Simulation summary

Calculations on trigonal Ga2AlP2N (P3m1, #156) (under biaxial strain of -1.5% in the (11-20) plane, other dimensions fixed) with PBE+D3(BJ) yield a strain energy of 6.285 meV per atom and an average in-plane stress (tensile positive) of -3.959 GPa. With SevenNet-0 (machine-learned potential), we obtain for tetragonal CaSrNb2O6 (P4/mmm, #123) a formation energy per atom of -2.73 eV per atom. Calculations on orthorhombic V9TlGe2 (Pmmm, #47) with PBE yield a lattice constant a of 4.828 Å, a length of lattice vector b of 4.861 Å and a length of lattice vector c of 14.56 Å. Calculations on rhombohedral BiFeAl2O6 (R3, #146) with PBE (remark: not the ground state; doubtful: it includes the strain energy of another functional's geometry) yield a formation energy per atom of -1.93 eV per atom. In the lab, SrRuO3 (Pnma) shows a volume of 12.08 Å³/atom (diffraction). With PBE, we obtain for monoclinic SrRuO3 (C2/m, #12) a mean atomic volume of 13.1 A^3/atom. With PBE, we obtain for sinoite (Si2N2O) (under uniaxial strain of +2% in the [100] direction) (remark: without LO-TO splitting) a highest-frequency Γ mode without LO–TO splitting of 1011 cm^-1. With PBEsol, we obtain for monoclinic CdMnTe2 (Cm, #8) a formation energy per atom of -0.16 eV per atom. Calculations on low-temperature 2H-BaMnO3 (under uniaxial strain of +0.5% in the [0001] direction) with MACE-MPA-0 (machine-learned potential) yield a strain energy of 0.241 meV per atom and a σ_uniaxial (tensile > 0) of 1.056 GPa. With PBE, we obtain for monoclinic In4AlAs3Sb2 (Cm, #8) a mean atomic volume of 31.1 A^3/atom. With SCAN, we obtain for tetragonal Ba2TiO4 (I4/mmm, #139) a calculated minimum direct band gap of 2.351 eV. With MACE-MPA-0 (machine-learned potential), we obtain for orthorhombic CrZn2Te3 (Imm2, #44) a bulk elastic modulus of 40 GPa. With PBE, we obtain for an atomically thin sheet of HfSnS4 a CBM depth below vacuum of 6.29 eV.